Simulation summary

| Formula | Space group | Case | Method | Remark | Highest phonon wavenumber at q = 0 (without LO–TO splitting) [1/cm] | measured |
|---|---|---|---|---|---|---|
| LaScSi | I4/mmm | on the lattice of LaScGe | PET-OMAD-S (machine-learned potential) | without LO-TO splitting | 314 | - |
| NiSbZn | F-43m, No. 216 | - | PBEsol | without LO-TO splitting | 211 | - |
| CdI2-type I2Mg | - | +2.4% biaxial strain in the (0001) plane, other dimensions held | PBE+D3(BJ) | without LO-TO splitting | 252 | - |
| O4SiZr | I-4m2, No. 119 | -3.6% biaxial strain in the (001) plane, other dimensions held | rigid-ion Morse (force field) | doubtful: it relaxed to a cell whose proportions differ from the given one's by over 8%; without LO-TO splitting | 1174 | unstrained O4SiZr (zircon, tetragonal, I41/amd): highest zone-centre phonon = 1008 cm⁻¹ (Raman spectroscopy) |
| MnCoAlSi | F-43m | +1.5% uniaxial strain along [111] | PBE | without LO-TO splitting | 367 | - |
| HfN2V | P4/mmm, No. 123 | - | PBE | doubtful; without LO-TO splitting | 543 | - |
| Na3PaF8 | I4/mmm | +1.2% uniaxial strain along [001] | PBEsol | without LO-TO splitting | 531 | - |
| MoSSe | P-6m2, No. 187 | - | SevenNet-0+D3(BJ) (machine-learned potential) | without LO-TO splitting | 436 | MoSSe (Janus 2H-type monolayer, P3m1): highest zone-centre phonon = 444 cm⁻¹ (monolayer, 10 K, Raman) |
| In3O6Ti | R3, No. 146 | - | PBEsol | without LO-TO splitting | 531 | - |
| BaSe2 | I4/mmm, No. 139 | - | LDA | without LO-TO splitting | 263 | - |
| AgSbSeTe | P3m1, No. 156 | +1% biaxial strain in the (0001) plane | PBE | without LO-TO splitting | 142 | - |
| CdHgSTe | P3m1, No. 156 | +1% uniaxial strain along [0001] | PBE | without LO-TO splitting | 238 | - |
| SSn | - | freestanding sheet, +0.8% uniaxial strain along a shortest lattice vector | LDA | without LO-TO splitting | 299 | - |
| HfGeO4 | Cmmm | +3.6% shear strain between [001] and [100] | MACE-MPA-0+D3(BJ) (machine-learned potential) | without LO-TO splitting | 783 | - |
| AlBGaN3 | P3m1, No. 156 | at 2.5 GPa | PET-MAD-S 1.6 (machine-learned potential) | without LO-TO splitting | 1123 | - |
| ordered Sn0.75Si0.25O2 | Immm, No. 71 | - | PBE | without LO-TO splitting | 771 | - |
| wurtzite CSi | - | -1.2% biaxial strain in the (10-10) plane | MEAM (force field) | without LO-TO splitting | 1271 | unstrained CSi (3-layer polytype, F-43m): highest zone-centre phonon = 795 cm⁻¹ (Raman) |
| Cd2Hg3S3Se2 | R3m | - | Stillinger-Weber (force field) | without LO-TO splitting | 358 | - |
| GeO8Ti3 | C222, No. 21 | - | PBEsol | without LO-TO splitting | 806 | - |
| NiRu2 | I4/mmm, No. 139 | - | MACE-MPA-0 (machine-learned potential) | without LO-TO splitting | 216 | - |
| SnTi2Zn | Pmmm, No. 47 | at 1.5 GPa | PET-OMat-S (machine-learned potential) | without LO-TO splitting | 252 | - |
| ordered In0.5Al0.5Sb | P-4m2, No. 115 | -0.75% biaxial strain in the (001) plane | PBE | without LO-TO splitting | 305 | - |
| Mg2O3Zn | P-3m1, No. 164 | +1.6% uniaxial strain along [0001], other dimensions held | r²SCAN | without LO-TO splitting | 625 | - |
| MnNi2Pt | Pmm2, No. 25 | - | SevenNet-0 (machine-learned potential) | without LO-TO splitting | 227 | - |
| vacancy-ordered double perovskite Cl6Cs2Sn | Fm-3m, No. 225 | on the lattice of Tl2SnCl6 | PBE | without LO-TO splitting | 290 | unstrained Cl6Cs2Sn (vacancy-ordered double perovskite, Fm-3m): highest zone-centre phonon = 308 cm⁻¹ (powder, Raman spectroscopy) |
| CdSr | Pm-3m, No. 221 | - | r²SCAN | without LO-TO splitting | 103 | - |
| Si2Sn | I-4m2, No. 119 | +1.6% biaxial strain in the (110) plane, other dimensions held | PBEsol | without LO-TO splitting | 423 | - |
| brucite H2MgO2 | P-3m1, No. 164 | +4.5% shear strain between [0001] and [1-100] | rev-vdW-DF2 | doubtful; without LO-TO splitting | 3621 | unstrained H2MgO2 (brucite, P-3m1): highest zone-centre phonon = 3698 cm⁻¹ (A2u O-H stretching mode, IR-active) |
| ScZnAlO4 | R3m | +2% biaxial strain in the (0001) plane, other dimensions held | rigid-ion Morse (force field) | without LO-TO splitting | 767 | - |
| BCu2GaS4 | I-4, No. 82 | - | PET-MAD-S 1.6 (machine-learned potential) | without LO-TO splitting | 571 | - |
| In2Ga4AlP7 | Imm2 | - | PET-OMat-S+D3(BJ) (machine-learned potential) | without LO-TO splitting | 448 | - |
| CuO | P4_2/mmc, No. 131 | - | PET-OMat-S (machine-learned potential) | without LO-TO splitting | 518 | CuO (monoclinic tenorite, C2/c): highest zone-centre phonon = 633.5 cm⁻¹ (powder, in situ Raman) |